First-principles data

- Cu2SiSe3 (Cc): r2SCAN with the gap of HSE06, with independent particles film's extinction coefficient k at 248 nm 1.56, film's refractive index n at 248 nm 2.41
- Ag₃InO₆ (C2/m): DFT (r2SCAN) formation energy -0.47 eV per atom
- In₄AsP₃ (P6₃mc): an optimally tuned hybrid (PBE-based) tuned share of exact exchange at short range 22.0 %, spread of the Wannier function that it's tuned on 3.64 Å²
- ScAlO₃ (scandium aluminate) (C2/m), temperature: 300, grain: 20: Boltzmann equation in r2SCAN mean lattice thermal conductivity at 300 K by the Boltzmann equation in r2SCAN 26.15 W/(m K), lattice thermal conductivity in its worst direction at 300 K by the Boltzmann equation in r2SCAN 17.25 W/(m K), ratio of the best direction's lattice thermal conductivity to the worst's at 300 K by the Boltzmann equation in r2SCAN 2.16, mean width of the phonons, as a share of their frequency, at 300 K by the Boltzmann equation in r2SCAN 0.90 %, share of the lattice thermal conductivity that is tunnelling between modes at 300 K by the Boltzmann equation in r2SCAN 1.00 %, mean lattice thermal conductivity in r2SCAN at 300 K in grains of 20 nm 8.6 W/(m K)
- Sr₂Al₃ (111) surface (Fdd2), another cut: DFT (r2SCAN) surface energy 0.73 J/m²
- YGaH (Cmcm), spin-orbit: if heavy: DFT (r2SCAN) phonon-limited resistivity at 300 K along the best direction in r2SCAN, with any correction for spin-orbit coupling 23.33 μΩ cm, ratio of the highest to the lowest resistivity by direction in r2SCAN, with any correction for spin-orbit coupling 1.57, phonon-limited resistivity at 77 K by Ziman's formula in r2SCAN, with any correction for spin-orbit coupling 4.83 μΩ cm, rise of the phonon-limited resistivity with temperature at 300 K in r2SCAN, with any correction for spin-orbit coupling 0.397 % per K, Drude lifetime of the electrons at 300 K 8.3 fs, plasma energy in r2SCAN 4.51 eV
- SnS (tin monosulfide) (P4̄3m): hybrid DFT (HSE06) computed least direct gap 0.95 eV; vs experiment: SnS (orthorhombic layered, Pnma): smallest direct gap 1.33 eV (single crystal, 300 K, spectroscopic ellipsometry)
- Hg2Zn3S5 (Imm2): r2SCANh volume 21.8 Å³ per atom
- HgZnTe₂ (P4̄m2): derived from AMSET without the carriers' screening of phonons (r2SCAN's bands fitted to HSE06's, with spin-orbit coupling), and from the phonons' Boltzmann equation (r2SCAN) peak figure of merit with holes at 900 K for the lattice scaled from 300 K 1.36
- Bi₃MgZn₂O₈ (P1̄): r2SCAN, for the best-conducting or the mean polarisation photon energy at which transitions between bands give an ε2 of 1 for the best-conducting or the mean polarisation 1.38 eV, energy of the lowest plasmon for the best-conducting or the mean polarisation 0.64 eV
- Sr₇LaTa₆V₂O₂₄ (R3): DFT (r2SCAN) volume 12.9 Å³ per atom
- PbSnS2 (P21/m), temperature: 600, bands: hse06, carriers: electrons, doping: 19: strained cells' levels (r2SCAN, without spin-orbit coupling) electrons' deformation potential 2.3 eV